Simulation summary

cubic aluminum phosphide
functional: DFT-HSE06
calculated least direct gap: 4.16 eV
density: 2.34 g/cm³
energy above competing phases: -567 meV/atom
expt.: smallest direct gap = 3.62 eV (zincblende, 298 K), density = 2.38 g/cm³ (298 K)

Al₂WO₆ (P4₂/mnm, #136)
functional: DFT-r2SCAN
electronic permittivity by r2SCAN: 4.49

beta-lithium nitride
functional: DFT-r2SCAN
volume: 8 Å³ per atom
expt.: Li3N (P6/mmm): volume = 11.36 Å³/atom (diffraction)

Li2Mn2GeAs (P4mm)
functional: DFT-r2SCAN
density: 4.41 g/cm³
energy above competing phases: 78 meV/atom
cohesive energy: 3.18 eV/atom
states at Fermi level: 0.40 per eV per atom

Ti3NbO7N (Cm)
functional: DFT-r2SCAN
density: 4.24 g/cm³
energy above competing phases: 37 meV/atom
cohesive energy: 6.72 eV/atom

thulium oxide (Tm₂O₃) (R3̄c, #167), temperature: 300
functional: DFT-r2SCAN
lattice thermal conductivity along c at 300 K by the Boltzmann equation in r2SCAN: 14.39 W/(m K)
expt.: Tm2O3 (Ia-3): thermal conductivity = 9.64 W/(m K) (300 K)

Ba₂Sn(111) slab (Fm3̄m, #225)
functional: r²SCAN+rVV10
surface energy: 0.4 J/m²

Sm₇Mo₇O₃₀ (R3̄, #148)
functional: r²SCAN+U
density: 6.70 g/cm³
energy above competing phases: 30 meV/atom

MgPd₂Sn (Fm3̄m, #225)
functional: G₀W₀@r²SCAN
lifetime of electrons at 2 eV by G0W0: 11.3 fs
inelastic mean free path of electrons at 2 eV by G0W0: 10.5 nm
inelastic mean free path of electrons at 5 eV by G0W0: 3.3 nm
lifetime of holes at 2 eV by G0W0: 9.2 fs
inelastic mean free path of holes at 2 eV by G0W0: 4.7 nm

GeV2O4 (Fd-3m), temperature: 300
functional: Boltzmann equation in PET-OMat, on a structure that the potential relaxed and DFT didn't
share of the lattice thermal conductivity that is tunnelling between modes at 300 K by the Boltzmann equation in a learned potential: 2.05 %
share of the heat-carrying phonons' scattering that is by four-phonon collisions at 300 K by the Boltzmann equation in a learned potential: 2.4 %
free path beyond which half of the heat is carried at 300 K by the Boltzmann equation in a learned potential: 93.1 nm
lattice thermal conductivity along a at 300 K by the Boltzmann equation in a learned potential: 32.70 W/(m K)
lattice thermal conductivity along b at 300 K by the Boltzmann equation in a learned potential: 32.70 W/(m K)
lattice thermal conductivity along c at 300 K by the Boltzmann equation in a learned potential: 32.70 W/(m K)

ZrZnPN (P3m1)
functional: r²SCANh
electronic permittivity: 12.36
lowest optical vibration at Γ: 117 cm⁻¹
highest vibration at Γ, with the longitudinal shift: 620 cm⁻¹

PdPtS₂ (Pmna, #53)
functional: DFT-r2SCAN
volume: 19 Å³ per atom